| formula | symmetry | system | theory | volume [Å³/atom] | expt. |
|---|---|---|---|---|---|
| Hf3GeO8 | P-43m | - | LDA | 10.3 | - |
| Mn3SO6 | R3 | - | PBE+U | 10.5 | - |
| BST50 | No. 123 | - | SevenNet-l3i5 (machine-learned potential) | 12.7 | - |
| TaGe | Fm-3m | - | r2SCAN | 18.0 | - |
| Al7PAs6 | Imm2 | +0.5% biaxial strain in the (001) plane | PET-OMat-S (machine-learned potential) | 23.3 | - |
| Sc3V3N8 | No. 174 | - | PBEsol | 14.3 | - |
| Ta2WMoS8 | No. 8 | +2.4% biaxial strain in the (001) plane | r²SCAN+D3(BJ) | 19.3 | - |
| CdMgAsCl | No. 187 | - | PBE+D3(BJ) | 25.0 | - |
| TaPdGe | P-62m | - | PBE | 16.1 | - |
| β-quartz silica | - | -2.25% uniaxial strain along [0001] | non-SCC DFTB (tight binding) | 13.0 | unstrained SiO2 (P6222): volume = 13.23 Å³/atom (diffraction) |
| GeSi7 | No. 6 | - | PET-OMat-S (machine-learned potential) | 20.8 | - |
| Bi2RuVO6 | P4/mmm | - | CHGNet 0.3.0 (machine-learned potential) | 12.4 | - |
| 2H-tin disulfide | No. 164 | +1% biaxial strain in the (0001) plane | r²SCAN+rVV10 | 23.3 | - |
| HfTaC2 | No. 12 | C2/m order | PBE | 11.8 | - |
| Cu2GaAlS4 | No. 82 | - | PBEsol | 18.2 | - |
| Mg3Zn2O5 | No. 12 | - | SevenNet-l3i5 (machine-learned potential) | 9.9 | - |
| Ag2Nb2O3Se3 | No. 146 | at 4 GPa | PBE | 17.3 | - |
| PdPtS2 | No. 12 | - | LDA | 16.5 | - |
| Ca2RuH6 | No. 225 | - | PBEsol | 10.0 | - |
| Ge2Ga2Se5 | No. 164 | - | LDA | 20.8 | - |
| klockmannite copper(II) selenide | - | - | r2SCAN | 19.9 | volume = 19.31 Å³/atom (diffraction) |
| rutile germanium dioxide | No. 136 | +0.75% biaxial strain in the (001) plane | PET-OMat-S (machine-learned potential) | 9.9 | unstrained GeO2 (P42/mnm): volume = 9.26 Å³/atom (diffraction) |
| silicon carbide | No. 166 | +0.8% uniaxial strain along [11-20] | PBE | 11.2 | unstrained SiC (R3m): volume = 10.35 Å³/atom (diffraction) |
| LuScSi2O7 | C2 | - | MACE-MPA-0+D3(BJ) (machine-learned potential) | 12.0 | - |